Calculated properties

[SevenNet-0 (machine-learned potential)] InAlPAs (P3m1): volume = 25 Å³/atom
[PBE] Sr7CaTi8O24 (Pm-3m): mean electron effective mass = 0.57 m_e
[r2SCAN] hexagonal iron monostannide (remark: not the ground state): net magnetic moment = 1.2 μB/atom
[SCAN] CrAl3O6 (R3), at 1.5 GPa (remark: doubtful): hole mass (harmonic mean over directions) = 4.956 m_e
[PBEsol] LiVF3 (R-3), -1.5% biaxial strain in the (0001) plane: largest spin moment on one atom = 1.805 μB, energy relative to the unstrained cell = 1.279 meV/atom, mean in-plane stress, positive in tension = -1.326 GPa
[LDA] C40 chromium disilicide, -1.2% uniaxial strain along [0001]: volume = 11 Å³/atom; vs observed: unstrained CrSi2 (P6422): volume = 12.02 Å³/atom (diffraction)
[PET-OMat-S (machine-learned potential)] CoAu2In3 (P3m1) (remark: doubtful: it relaxed to a cell whose proportions differ from the given one's by over 8%): formation energy = 0.1 eV/atom
[PET-OMAD-S (machine-learned potential)] Li2Sn2C3 (R3m), -0.8% biaxial strain in the (0001) plane: volume = 14 Å³/atom
[r²SCAN+D3(BJ)] cubic gallium monoarsenide: volume = 23 Å³/atom; vs observed: volume = 22.59 Å³/atom (diffraction)
[PBEsol] V2ZnAl (P4/mmm): density of states within about 0.2 eV of the Fermi level = 0.727 states/eV per atom, mean Fermi velocity = 2.815 10⁵ m/s
[SCAN] Sn2GePb (P3m1): density of states within about 0.2 eV of the Fermi level = 0.186 states/eV per atom, mean Fermi velocity = 4.143 10⁵ m/s
[PBE] HfSe2O6 (P21/c): elastic Debye temperature = 253.2 K
[GFN1-xTB (tight binding)] SnSi7 (R3), -4.5% biaxial strain in the (11-20) plane: calculated band gap = 0.0 eV
[LDA] lithium metagallate (P4/mmm), -1.6% uniaxial strain along [001]: calculated band gap = 1.8 eV; vs observed: unstrained LiGaO2 (Pna21): band gap = 5.2 eV
[GW (G₀W₀@PBE)] α-elemental boron, -2.4% biaxial strain in the (10-10) plane: calculated smallest direct gap = 2.229 eV; vs observed: B (amorphous): smallest direct gap = 1.38 eV (film, from spectral dependence of imaginary permittivity, optical constants)
[PBE+D3(BJ)] Mg2AsI (R3m) (remark: without LO-TO splitting): highest zone-center phonon frequency = 349 cm-1
[PBE] KLiBi2O6 (R3): volume = 15 Å³/atom
[PET-MAD-S 1.6 (machine-learned potential)] CuRu2P2I2 (F-43m), -0.5% uniaxial strain along [111]: volume = 22 Å³/atom
[PBEsol] YSc4In3N8 (Pm), -1% biaxial strain in the (001) plane: mean electron effective mass = 0.41 m_e
[PET-OMat-S (machine-learned potential)] Li7Mg (P-6m2): formation energy = 0.0 eV/atom
[PBE] Sr2ZrRuO6 (P4/mmm): volume = 14 Å³/atom
[PET-OMat-S+D3(BJ) (machine-learned potential)] tritin tetranitride (I-43d): volume = 15 Å³/atom
[PET-OMat-S (machine-learned potential)] La2RhIn8 (P4/mmm): volume = 26 Å³/atom; vs observed: volume = 24.77 Å³/atom (293 K, diffraction)
[PET-OMat-S (machine-learned potential)] ScInAlN3 (I4mm), +1% biaxial strain in the (001) plane: energy relative to the unstrained cell = 1.919 meV/atom, mean in-plane stress, positive in tension = 2.694 GPa
[PBE] Ca2MoFeSi2 (P-4m2), at 3 GPa: density of states within about 0.2 eV of the Fermi level = 0.614 states/eV per atom, spin polarisation near the Fermi level = 34.61 %, largest spin moment on one atom = 2.284 μB
[LDA] Sc4InGaN6 (Pm): mean electron effective mass = 0.43 m_e
[GFN1-xTB (tight binding)] 14H-SiC (P3m1), -1.2% biaxial strain in the (0001) plane: energy relative to the unstrained cell = 5.103 meV/atom, mean in-plane stress, positive in tension = -6.137 GPa
[LDA] SrCaRu2O6 (I-42m), at 4 GPa: density of states within about 0.2 eV of the Fermi level = 0.795 states/eV per atom, spin polarisation near the Fermi level = -11.05 %, largest spin moment on one atom = 0.633 μB
[PET-MAD-S 1.6 (machine-learned potential)] NiMoAl10 (P312), -1% biaxial strain in the (0001) plane: volume = 15 Å³/atom
[MACE-MPA-0 (machine-learned potential)] ScZrGa2 (Pmmm), -1% biaxial strain in the (001) plane: volume = 19 Å³/atom
[HSE06+D3(BJ)] LiSbTe2 (R-3m): calculated smallest direct gap = 1.071 eV
[PBE] barium monogermanide (Cmcm), +2% uniaxial strain along [100]: longest distance from Ge to its first shell of neighbours = 2.678 Å, mean transverse strain = -0.597 %